DFT results

With HSE, we obtain for A15 chromium metal(001) surface (8.4 Å film) a theoretical VBM–CBM gap of 0.0 eV. As measured, bulk Cr (phase not stated) has a band gap of 0 eV (metallic, no gap).

With MS-PBEl, we obtain for Cs7RbAs2I2 [Pm, No. 6] (remark: doubtful: it includes the strain energy of another functional's geometry) a mixing energy relative to Cs4AsI and Rb4AsI in the R-3m structure of -1.693 meV per atom.

Calculations on Zr4NbZn5(110) surface [P4/mmm, No. 123] (7.1 Å film) with r²SCAN yield a work function φ of 4.2 eV.

With GGA-PBEsol, we obtain for Cu2Al2SeTe3 [C2, No. 5] a formation energy from the elements of -0.4 eV atom⁻¹.

Calculations on Y3Sb2S(10-10) surface [P-3m1, No. 164] (10.8 Å film) with GGA-PBEsol yield a work function φ of 3.5 eV.

Calculations on the Ge_{As} defect in VMn2As [Fm-3m, No. 225] (1 in 8) with r²SCAN yield a mean density of states in a window of roughly ±0.4 eV centred on EF of 0.436 states/eV per atom.

Calculations on the W_{Ta} defect in TaNbMoP3 [P3m1, No. 156] (1 in 4) with PET-MAD-S 1.6 (machine-learned potential) yield a substitution energy of 1.2 eV.

Calculations on a neutral Zr vacancy (site 2 of 2) in Zr2TaC2 [C2/c] (30-atom cell) with r²SCAN yield a mean radial displacement of the defect's first coordination shell (positive outward) of 0.098 angstrom and a maximum change in position of a host atom of 0.106 angstrom.

Calculations on a (010) film of Ni5Si (about 11 Å thick, with Co for the outermost Ni) with HSE yield a magnetic moment of 0.9 μB per atom.

Calculations on a (0001) film of Mn2Ga2Si (about 10 Å thick (on the ordered crystal's own axes), with Pb for the outermost Ga) with SOGGA yield a mean density of states in a window of roughly ±0.2 eV centred on EF of 0.548 states/eV per atom, a spin polarisation in the vicinity of the Fermi level of 0.37 % and a maximum site-projected spin moment of 2.017 Bohr magnetons.

Calculations on a neutral Mg vacancy in MgScCo4B4 [P4/mmm] (40-atom cell) with r²SCAN yield a mean radial displacement of the defect's first coordination shell (positive outward) of -0.022 angstrom and a maximum change in position of a host atom of 0.047 angstrom.

With LDA, we obtain for HfPtAl(10-10) surface [P-62m, No. 189] (18.4 Å film) a mean density of states in a window of roughly ±0.2 eV centred on EF of 0.502 states/eV per atom.

Calculations on the (100) surface of Y3CBi [P4/mbm] (6.9 Å film) with LDA (remark: doubtful: it includes the strain energy of another functional's geometry) yield a surface energy γ of 1.2 J m-2.

Calculations on ScHfP2(110) surface [I4_1/amd, No. 141] (7.4 Å film) with HSE yield a work function φ of 3.9 eV.

With OFR2, we obtain for the Ga_{Al} defect (12-fold site) in epsilon-Fe5Al8 (1 in 16) a mean density of states in a window of roughly ±0.4 eV centred on EF of 0.436 states/eV per atom, a spin polarisation in the vicinity of the Fermi level of -42.75 %, a net spin magnetization integrated over the cell of 15.86 Bohr magnetons and a maximum site-projected spin moment of 2.003 Bohr magnetons.

With optB88-vdW, we obtain for the S_{O} defect in sodium peroxide [P6_3/mmc, No. 194] (1 in 16) (remark: doubtful: it includes the strain energy of another functional's geometry) a substitution energy of 0.9 eV.

With r²SCAN, we obtain for MgYPd4Sn2 [R-3m] an average volume per atom of 18 Å^3/atom.

With r²SCAN+SOC, we obtain for HfTaSi [P4/nmm] a formation energy from the elements of -0.7 eV atom⁻¹.

With r²SCAN, we obtain for BaSr3O8 [Pmm2] (remark: doubtful: the cell and its end members may not have kept one structure) a mixing energy relative to SrO2 and BaO2 in the Pnma structure of 19.23 meV per atom.

With r²SCAN+D3(BJ)-ATM, we obtain for Ti4InSbN2(11-20) surface [P-6m2, No. 187] (4.7 Å film) a work function φ of 3.9 eV.

Calculations on the Ni_{Rh} defect in TaRhCo2 [P4/mmm, No. 123] (25% Ni) with TPSS (remark: doubtful: the average over energy may be far from the value at the Fermi level itself, and can even change the other way) yield a mean density of states in a window of roughly ±0.4 eV centred on EF of 0.889 states/eV per atom.

Calculations on the In_{Pd} defect in PdSnF6 [P-31c, No. 163] (1 in 6) with r²SCAN+rVV10 yield a mean density of states in a window of roughly ±0.4 eV centred on EF of 0.512 states/eV per atom.

Calculations on the neutral V_{Co} defect in a sheet of CoTeMoO6 (36-atom cell) with GGA-PBEsol (remark: not the ground state) yield a theoretical occupied-unoccupied gap of 0.000 eV.

With r²SCAN, we obtain for iron disilicide(001) surface [P4/mmm, No. 123] (20.4 Å film) a theoretical VBM–CBM gap of 0.0 eV. As measured, bulk FeSi2 (beta (orthorhombic), Cmce) has a band gap of 0.81 eV (single crystal, 4 K, optical transmission).

Calculations on the neutral Al_{Ru} defect (8-fold site) in Ru3CuAl4 [Pmmm, No. 47] (32-atom cell, from the pure elements) with SevenNet-0 (machine-learned potential) yield an E_form of 0.0 eV.

With HSE, we obtain for Hf2CuGe2(010) surface [C2/m, No. 12] (7.6 Å film) a theoretical VBM–CBM gap of 0.0 eV.

With HISS, we obtain for In2Ga2STe3(11-20) surface [R3m, No. 160] (4.1 Å film) a VBM depth below vacuum of 5.7 eV.

Calculations on YNiIn2(001) surface [Cmcm, No. 63] (3.6 Å film) with GGA-PBEsol yield a surface energy γ of 1.4 J m-2.

Calculations on the (11-20) surface of Ba6Pd2Zn [P-31m] (3.9 Å film) with GGA-PBEsol yield a work function φ of 2.3 eV.

With PET-OMat-S (machine-learned potential), we obtain for the Li_{Al} defect (site 1 of 2) in D022 titanium trialuminide (1 in 27) a substitution energy of 0.9 eV.

With PET-OMAD-S (machine-learned potential), we obtain for Cu3AgGa2Al2Te8 [C2, No. 5] a B0 of 52 GPa.

With r²SCAN, we obtain for Ta4V3C7 [R-3m] a cell parameter a of 3.083 angstrom and a unit cell dimension c of 52.16 angstrom.